{"compound": "trigonal zirconium disulfide", "space_group": "P-3m1", "method": "HSE06+D3", "volume [Å³ per atom]": 21.4}
{"compound": "Na2MnCl4", "space_group": "Pbam", "method": "r2SCAN", "volume [Å³ per atom]": 22.5, "experimental value": "volume 22.66 Å³/atom (diffraction)"}
{"compound": "monoclinic AgAsO4", "space_group": "C2/c", "method": "r²SCAN+U", "volume [Å³ per atom]": 15.0}
{"compound": "tetragonal ZnAl2GeN4", "space_group": "I-42m", "method": "r2SCAN", "volume [Å³ per atom]": 10.9}
{"compound": "tetragonal GdAgBi2", "space_group": "P4/nmm", "method": "r²SCAN+rVV10", "volume [Å³ per atom]": 26.2}
{"compound": "Heusler Ni2NbGa", "method": "r2SCAN", "volume [Å³ per atom]": 13.1}
{"compound": "orthorhombic U2Ni3Si6", "space_group": "Cmmm", "method": "r2SCAN", "volume [Å³ per atom]": 15.3}
{"compound": "B20 cobalt monosilicide", "method": "r²SCAN+rVV10", "volume [Å³ per atom]": 10.5}
{"compound": "orthorhombic Na3Ba2Si2", "space_group": "Cmmm", "method": "r2SCAN", "volume [Å³ per atom]": 36.2}
{"compound": "trigonal K2Cd3GeAs4", "space_group": "P-3m1", "method": "r2SCAN", "volume [Å³ per atom]": 27.0}
{"compound": "M'-gadolinium tantalate", "method": "r2SCAN", "volume [Å³ per atom]": 12.6, "experimental value": "volume 12.61 Å³/atom (diffraction)"}
{"compound": "orthorhombic Tb2Ni2In", "space_group": "Cmmm", "method": "r2SCAN", "volume [Å³ per atom]": 20.3}
{"compound": "rhombohedral InSnS3", "space_group": "R-3", "method": "r²SCAN+rVV10", "volume [Å³ per atom]": 23.6}
{"compound": "monoclinic Sr2GdBiO6", "space_group": "P2_1/c", "method": "r2SCAN", "volume [Å³ per atom]": 15.1}
{"compound": "monoclinic K2LiBO3", "space_group": "C2", "method": "r2SCAN", "volume [Å³ per atom]": 13.5, "experimental value": "volume 13.66 Å³/atom (diffraction)"}
{"compound": "cubic LiAg2Al", "space_group": "Fm-3m", "method": "r2SCAN", "volume [Å³ per atom]": 15.5, "experimental value": "volume 15.74 Å³/atom (diffraction)"}